1. rock-salt LuSe (space group Fm-3m), (110) surface, 4.0 Å film: PBE+D4 calculated bandgap 0.00 eV
2. WMoSe₄ (space group P6̄m2): hybrid DFT (HSE06) calculated maximum gap around the Fermi energy 1.279 eV, calculated energy separation between the highest filled and lowest empty states 1.279 eV [measured: Mo0.5W0.5Se2 (monolayer, P63/mmc): optical gap 1.65 eV (monolayer, 12 K, photoluminescence)]
3. InSbSe₂Te, isolated sheet: DFT (PBEsol) lattice parameter a 4.044 Å, average nearest-neighbour interatomic distance 2.829 Å, thickness t measured between outermost atomic centres 6.677 Å, average bond length from Se to its 3 closest atoms 2.805 Å
4. dicobalt carbide (space group Pnnm): DFT (LDA) lattice parameter a 4.266 Å, lattice constant b 4.289 Å, c 2.828 Å, density ρ 8.335 g/cm³, average nearest-neighbour interatomic distance 1.867 Å, minimum atomic pair distance r_min 1.867 Å [measured: a = 4.465 Å (powder, on the paper's own axes), density 7.651 g/cm³ (X-ray)]